Simulation summary

Formula, Space group, System, Method, Remark, Result, observed
YCrO3, Pnma, no spin, LAK, doubtful: it includes the strain energy of another functional's geometry, total energy with respect to the ferromagnetically initialized calculation 2560 meV per Cr atom, -
La3Ru4Fe4B6, Fmm2, +3% shear strain between [010] and [100], DFT (PBEsol), -, total magnetic moment per atom 0.16 μ_B/atom, -
BaCaO₆Zr₂, "I4̄2m, no. 121", -, HSE06@PBE, -, theoretical E_gap 5.57 eV, -
GeMg₂N₄Sn, "Pc, no. 7", +1.5% equibiaxial strain in (100), HSE06@PBE, -, theoretical E_gap 2.62 eV, -
BaO₆Ru₂Sr, "Amm2, no. 38", -, DFT (PBEsol), -, density of states within about 0.2 eV of the Fermi energy 0.655 states/eV per atom, -
TiAl (titanium monoaluminide), "P6̄m2, no. 187", +1% equibiaxial strain in (0001), PET-OMat-S (machine-learned potential), without LO-TO splitting, ω_max(Γ) 341 1/cm, -
Li2NiMn3O8, R-3m, -, r2SCAN meta-GGA, not the ground state, maximum spin magnetic moment on a single atom 2.574 μB, "LiNi0.5Mn1.5O4 (P4332): ordered moment = 2.8 μB (for Mn, at 5 K, by neutron diffraction, on a powder)"
C₂NbTi, "P4/mmm, no. 123", -, DFT-LDA, -, average volume per atom 10.4 Å3/atom, -
Ni8As6BiSb, Fmm2, "+3% uniaxial strain along [001], other dimensions held", DFT (PBE), -, average nearest-neighbour interatomic distance 2.479 Å; shortest center-to-vertex distance in the Sb coordination polyhedron 2.578 Å; distance from Sb to its farthest first-shell neighbor 2.605 Å, -
CaCo₂Mn₂Zr, "Imm2, no. 44", -, r2SCAN meta-GGA, doubtful: it relaxed to a cell whose proportions differ from the given one's by over 8%, average volume per atom 16.4 Å3/atom, -
AgIn, "Pm3̄m, no. 221", -, vdW-DF-C09, without LO-TO splitting, ω_max(Γ) 115 1/cm, -
gamma-magnesium dihydride, -, initial space group Pca2_1, vdW-DF, -, average volume per atom 10.4 Å3/atom, MgH2 (P42/mnm): volume = 10.27 Å³/atom (diffraction)
orthorhombic magnesium silicon nitride, "Pna2₁, no. 33", -2% equibiaxial strain in (100), HSE06@PBE, -, theoretical minimum vertical band gap 6.126 eV, "MgSiN2 (Pna21): smallest direct gap = 6.35 eV (film, optical transmittance)"
zinc-blende gallium mononitride, "F4̄3m, no. 216", -, DFT (PBEsol), -, average ε∞ 5.795; polarization-averaged long-wavelength refractive index 2.407; birefringence Δn (ne − no) 0.000, "electronic permittivity = 5.35 (zinc blende, single crystal, 300 K), refractive index = 2.3 (zinc blende, infrared)"
HfMoN₄Nb₂, "Cm, no. 8", +1.5% uniaxial strain parallel to [001], DFT (PBE), -, average volume per atom 10.9 Å3/atom, -
fluorite-type cobalt disilicide, "Fm3̄m, no. 225", -, DFT (PBEsol), -, density of states within about 0.2 eV of the Fermi energy 0.342 states/eV per atom; avg. Fermi velocity vF 7.488 10⁵ m/s; relative energy E_rel (reference: Cmce structure) -22.31 meV/atom, -
Al₂Co₂Cu, "R3̄m, no. 166", -, EAM (force field), -, average volume per atom 13.3 Å3/atom, -
AgCuInIr, "Pmmm, no. 47", -, PET-MAD-S 1.6 (machine-learned potential), -, average volume per atom 15.6 Å3/atom, -
ZrPdS4, P2/m, -, HSEsol, -, theoretical minimum vertical band gap 1.083 eV, -
C₃Si₂Sn, "P3m1, no. 156", -2% equibiaxial strain in (0001), revTPSS, -, theoretical E_gap 0.00 eV, -
Mo₃TaW₂, "Pm, no. 6", -0.75% uniaxial strain parallel to [100], PET-MAD-S 1.6 (machine-learned potential), -, "E(ε) − E(0) 0.736 meV/atom; uniaxial stress (+ tensile, − compressive) -1.972 GPa", -
BaO₆SrZr₂, "I4̄2m, no. 121", -, DFT (PBE), -, theoretical minimum vertical band gap 3.618 eV, -
BeHg₂Te₃, "P3m1, no. 156", -, DFT (PBEsol), -, min. optical phonon freq. at Γ (imag. as negative) 20.19 1/cm, -
InGa3P4, P-4m2, -, GFN1-xTB (tight binding), -, G_VRH 36.01 GPa; Young's modulus (Voigt–Reuss–Hill average) 92.66 GPa; elastic tensor component C11 125.6 GPa; elastic tensor component C12 34.50 GPa; elastic tensor component C13 55.95 GPa; elastic tensor component C33 107.3 GPa, -